DFT results

When the (111) surface of Au (space group Fm-3m) (sites: 1) is calculated with RPA, on RPBE's structures, the adsorption energy of Cl in the RPA is -0.21 eV.
When Ta3Zr3N (space group Fd-3m) is calculated with r²SCAN, with faces that a learned potential relaxed and DFT didn't, the formation energy of a 5 nm particle, from slabs that a learned potential relaxed and DFT didn't is -0.195 eV per atom.
When Ti6HgTl (space group Pm-3) is calculated with r2SCAN, the largest atomic moment is 0.48 μB, the magnetisation is 0.00 T, the size of the spin polarisation at Fermi level is 0.00 % and the lead of parallel spins over the best other order is -7 meV per magnetic atom.
When Ga5CuSe8(0 0 1) (space group P-42m) is calculated with r2SCAN, the ionization energy is 5.51 eV.
We ran r2SCAN on Ca2BiVO6 (space group Cmc21) and found that its density is 4.93 g/cm³, its energy above competing phases is -41 meV/atom and its cohesive energy is 5.50 eV/atom.
We ran HSE06+D3 on Bi4O7 (space group P-1) and found that its calculated band gap is 2.37 eV. Experimentally, it has a band gap of 1.89 eV (optical gap quoted from earlier work).
When β-Er2Si2O7 is calculated with r2SCAN, the volume is 12.7 Å³ per atom. Experimentally, Er2Si2O7 (P21/c) has a volume of 12.69 Å³/atom (diffraction).
When IrBa2O4 (space group I4/mmm) is calculated with PBEsol, the shear modulus is 55 GPa and the Young's modulus is 145 GPa.
We ran r2SCAN on Ni2LaAsN(1 1 2) (space group Cmcm) (no spin) and found that its work function is 3.55 eV.
We ran the study of a defect (r²SCAN+rVV10, along one configuration coordinate) on a Ge(Se) center in β-InSe and found that its width of the defect's emission band at half its height, at 300 K is 0.27 eV and its defect's Huang-Rhys factor is 19.0.
We ran r²SCAN+rVV10 on BiYbLi (space group Pnma) and found that its volume is 24.7 Å³ per atom.
We ran r2SCAN on InAg6Li12 (space group R-3) and found that its bulk modulus is 34 GPa.
When Mo3MgS4 (space group P-1) is calculated with r²SCAN+rVV10, the volume is 17.5 Å³ per atom.
We ran r2SCAN on MoUSi (space group Pnma) and found that its largest atomic moment is 1.48 μB, its magnetisation is 0.39 T, its size of the spin polarisation at Fermi level is 15 % and its lead of parallel spins over the best other order is 11 meV per magnetic atom.
When BeCo2Ti (space group Fm-3m) is calculated with r2SCAN, the magnetic moment is 0.00 μB per atom.
When Ga4HgAs4Se(11-20) (space group R3m) is calculated with r²SCAN+rVV10, the semilocal electron affinity is 4.42 eV and the semilocal ionisation energy is 5.13 eV.
When V8InY7O32 (space group I-4) is calculated with r2SCAN, the bulk modulus is 156 GPa.
We ran r²SCAN+rVV10, against HSE06's band edges on a Be(i) center in Cd2MgTe3 (space group Cc) and found that its defect's donor level, below the conduction-band bottom is 0.59 eV and its defect's deepest level, from the nearer band edge is 0.59 eV.
We ran r²SCAN+rVV10 on rutile GeO2 (space group P42/mnm) and found that its density is 6.26 g/cm³ and its cohesive energy is 5.16 eV/atom. In the lab, GeO2 (P42/mnm) shows a density of 6.239 g/cm³ (α, tetragonal, 293 K) and a cohesive energy of 340.9 kcal/mol (rutile).
When HgCu2SiTe2Se2 (space group C2) is calculated with r²SCAN+rVV10, the formation energy is -0.22 eV per atom.
When Fe5Tb3O12 (space group Ia-3d) is calculated with r²SCAN+U (remark: 4f moments left out), the magnetic moment is 0.25 μB per atom. As measured, it has a saturation moment per atom of 0.91 μB (garnet, 0 K).
When La3Ag3Sb4 (space group I-43d) is calculated with evGW0, the calculated band gap is 0.91 eV.
When BaSn3O4 (space group P-62c) is calculated with r²SCAN, quasi-harmonic to first order, the thermal expansion along c at 300 K by r2SCAN is 11.0 10⁻⁶/K.
When CrSi35C36 (space group P3m1) is calculated with r2SCAN, the shear modulus is 193 GPa and the Young's modulus is 451 GPa.
When Bi2Ni2Pr(1 1 2) (space group P4/nmm) (no spin) is calculated with r2SCAN, the work function is 3.87 eV.
When PbS3 (space group P21/m) is calculated with HSE06 with spin-orbit coupling, the excess of the least direct gap over the band gap by HSE06 with spin-orbit coupling is 0.10 eV and the narrowing of HSE06's band gap by spin-orbit coupling is 0.00 eV.
We ran r2SCAN on Fe11Si5(1 1 0) (space group I4/mmm) and found that its surface energy is 1.87 J/m².
We ran HSE06 on Mg2PO4Cl (space group Pna21) and found that its calculated band gap is 6.95 eV.
When α-Bi2O3 (space group P21/c) is calculated with r2SCAN, the density is 9.27 g/cm³, the energy above competing phases is -44 meV/atom and the cohesive energy is 3.90 eV/atom. When it is measured, the density is 9.371 g/cm³ (α (bismite), X-ray) and the cohesive energy is 3.573 eV per atom (monoclinic, 0 K).
We ran r²SCAN+rVV10 on ReIn15Se16S8 (space group P1) and found that its bulk modulus is 18 GPa.
We ran r2SCAN on Ho3SbO7 (space group Cmcm) and found that its bulk modulus is 179 GPa.
When NiLaTeO6 (space group P312) is calculated with r2SCAN, the volume is 13.1 Å³ per atom.